Q: What does r²SCAN, averaged at 300 K give for Fe₂Se₃ (Imm2, no. 44)?
A: The mean hole effective mass mh* is 1.03 m_0.

Q: What does HSE06 give for RbSb₂F₁₁ (P-1, no. 2)?
A: The calculated energy band gap is 6.90 eV.

Q: What does r²SCAN+rVV10 give for K₃NaP₂O₆F₂ (P-3m1, no. 164)?
A: The total magnetic moment per atom is 0.00 μB/atom.

Task: estimate the r²SCAN, of the electrons alone, at long wavelengths result for HoCuS₂ (Pnma, no. 62).
Answer: refractive index n 2.677 and birefringence magnitude 0.177

Q: What does r²SCAN+rVV10 give for BaBeAs₂ (I4/mmm, no. 139)?
A: The volumetric mass density is 5.46 g/cm³, the signed distance to the hull of all other phases (positive above) is 54 meV/atom, the atomisation energy per atom is 3.87 eV atom⁻¹ and the D(EF) is 0.08 per eV per atom.

Q: What does r²SCAN give for NaLuF₄ (I4/mcm, no. 140)?
A: The modulus of rigidity is 40.4 GPa and the E-modulus is 102 GPa.

Task: estimate the r²SCAN+rVV10 result for Na₂CdSnO₄ (Pmn2₁, no. 31).
Answer: volumetric mass density 4.55 g/cm³, signed distance to the hull of all other phases (positive above) 174 meV/atom and atomisation energy per atom 3.95 eV atom⁻¹

Q: What does r²SCAN give for SrPb(BO3)2 (R-3)?
A: The V/N is 12.6 Å³/atom.

Q: What does r²SCAN+rVV10 give for ZnSb2O4 (P42/mbc)?
A: The CBM effective mass is 1.41 m_0.

Task: estimate the r²SCAN result for LaCdTl (P-62m).
Answer: V/N 28.3 Å³/atom

Task: estimate the r²SCAN result for MoRe₂Si (Fm-3m, no. 225).
Answer: volumetric mass density 14.55 g/cm³, atomisation energy per atom 6.37 eV atom⁻¹ and D(EF) 0.531 per eV per atom

Task: estimate the r²SCAN result for RbHClF (Pmc21).
Answer: formation energy per atom -1.93 eV atom⁻¹

Q: What does r²SCAN give for Si3P2 (P3m1)?
A: The CBM effective mass is 0.40 m_0.

Task: estimate the phonons alone in r²SCAN, at 300 K result for TiCuGa₂ (P4/mmm, no. 123).
Answer: electron mean free path λ at room temperature (r2SCAN) 11.9 nm

Q: What does r²SCAN, from the optical spectrum give for BaPt2B2 (Cmcm)?
A: The ħω_p (Drude) is 2.20 eV.

Experiment gives KI (Fm-3m) a highest zone-centre phonon of 101 cm⁻¹ (film, far-infrared transmission).
Q: What does r²SCAN give for KI (P6₃/mmc, no. 194) (remark: without LO-TO splitting)?
A: The top zone-centre optical mode is 112 1/cm.